First-principles data

Calculations on AlB2-type HfB2 (P6/mmm) (at 8 GPa) with PBEsol (remark: without LO-TO splitting) yield a highest Γ-point phonon frequency of 854 cm⁻¹.

Calculations on ordered ZnSe0.5Te0.5 (P3m1) with AM05 (remark: without LO-TO splitting) yield a highest Γ-point phonon frequency of 211 cm⁻¹.

With PBE+D3(BJ), we obtain for CsAu (Pm-3m) (on the lattice of RbAu) (remark: without LO-TO splitting) a highest Γ-point phonon frequency of 76 cm⁻¹.

With Tersoff (force field), we obtain for 2H-Si0.5Ge0.5 (+1.2% biaxial strain in the (0001) plane) (remark: without LO-TO splitting) a highest Γ-point phonon frequency of 441 cm⁻¹. Measurements on Si0.5Ge0.5 (diamond-type random alloy, Fd-3m) find a highest zone-centre phonon of 490 cm⁻¹ (film, 300 K, Raman scattering).

With MACE-MPA-0 (machine-learned potential), we obtain for Ba2SrTi3O9 (Cmmm) (remark: without LO-TO splitting) a highest Γ-point phonon frequency of 733 cm⁻¹.

Calculations on SnGe (C2/m) (+2.25% biaxial strain in the (001) plane, other dimensions held) with PET-OMAD-S (machine-learned potential) (remark: without LO-TO splitting) yield a highest Γ-point phonon frequency of 149 cm⁻¹.

With PBEsol, we obtain for Ca6BiPbN2 (Fm-3m) (remark: without LO-TO splitting) a highest Γ-point phonon frequency of 388 cm⁻¹.

Calculations on ordered Mg0.5Zn0.5O (Pmn21) with SevenNet-0+D3(BJ) (machine-learned potential) (remark: without LO-TO splitting) yield a highest Γ-point phonon frequency of 548 cm⁻¹.

Calculations on ordered Hg0.5Zn0.5S (P3m1) (-1.6% uniaxial strain along [0001]) with Stillinger-Weber (force field) (remark: without LO-TO splitting) yield a highest Γ-point phonon frequency of 455 cm⁻¹.

With PBE, we obtain for marcasite iron ditelluride (remark: without LO-TO splitting) a highest Γ-point phonon frequency of 262 cm⁻¹.

Calculations on NbW2Mo (Pm) with PBE (remark: without LO-TO splitting) yield a highest Γ-point phonon frequency of 250 cm⁻¹.

With PET-OMat-S (machine-learned potential), we obtain for CoAg2Al5 (P-3m1) (remark: without LO-TO splitting) a highest Γ-point phonon frequency of 333 cm⁻¹.